DFT results

Within r2SCAN+U, MnGeBO5 in Pnnm is found to have a volume of 10.3 Å3/atom. NiBBi in P-1 was studied in r2SCAN+rVV10, where its volume equals 17.4 Å3/atom. Within r2SCAN+U, Cr2SiO4 in I-42m is found to have a volume of 11.8 Å3/atom. Experiment gives Cr2SiO4 (Fddd) a volume of 10.89 Å³/atom (diffraction). Within DFT (r2SCAN), Pt3NiCo4 in I4/mmm is found to have a volume of 12.8 Å3/atom. Ir2Os4B5 in P6_3/mmc was studied in DFT (r2SCAN), where its volume equals 10.8 Å3/atom. Within r2SCAN+rVV10, Ga2PdO5 in C2/m is found to have a volume of 11.7 Å3/atom. VTe4 in P4/mcc was studied in r2SCAN+rVV10, where its volume equals 29.5 Å3/atom. Within DFT (r2SCAN), Ba2OsO3N in Immm is found to have a volume of 15.2 Å3/atom. CeCsSiSe4 in P2_12_12_1 was studied in r2SCAN+rVV10, where its volume equals 30.9 Å3/atom. BiAuW5 in Pmm2 (no spin) was studied in DFT (r2SCAN), where its volume equals 18.6 Å3/atom. Within DFT (r2SCAN), Pd6LaSi3 in Pnma is found to have a volume of 16.3 Å3/atom. trigonal magnesium antimonide was studied in r2SCANh, where its volume equals 26.1 Å3/atom. Experiment gives it a volume of 26.18 Å³/atom (diffraction). Within r2SCAN+rVV10, IrTeF7 in C2/m is found to have a volume of 16.3 Å3/atom. Within DFT (r2SCAN), gadolinium aluminum garnet in P-3m1 is found to have a volume of 11.4 Å3/atom. Within DFT (r2SCAN), NbFeGe in P4/nmm is found to have a volume of 14.9 Å3/atom. Within DFT (r2SCAN), NbYO3 in Pnma is found to have a volume of 12.3 Å3/atom.